We ran HSE06@PBE on Ag2AlInTe4 in I-4 and found that its calculated minimum direct band gap is 1.391 eV.
When NiO in F-43m is calculated with LDA, the atomic volume is 10.2 A^3/atom. When NiO (Fm-3m) is measured, the volume is 9.12 Å³/atom (diffraction).
We ran HSE06@PBE on Ge2HfSnO6 in I4/m and found that its calculated minimum direct band gap is 3.083 eV.
We ran GGA-PBE on NdNiGa intermetallic in Pnma and found that its cell parameter a is 7.261 Å, its b lattice parameter is 4.520 Å and its unit-cell edge length c is 7.048 Å.
We ran GGA-PBEsol on HfMoN2 in P-6 and found that its formation enthalpy is -1.31 eV per atom.
When a two-dimensional crystal of ZrSnSe2Te2 (+4.8% uniaxial strain along a shortest lattice vector, other dimensions held) is calculated with GGA-PBEsol, the work function Φ is 5.59 eV.
We ran HSE06@PBE on AlB2N3 in Cm (at 4 GPa) and found that its calculated E_gap is 3.68 eV.
We ran PET-OMat-S+D3(BJ) (machine-learned potential) on the yttrium scandium indium nitride Y3Sc2InN6 in P2/m (-1.5% uniaxial strain along [100]) and found that its elastic strain energy is 2.633 meV/atom and its σ (uniaxial, tension positive) is -4.264 GPa.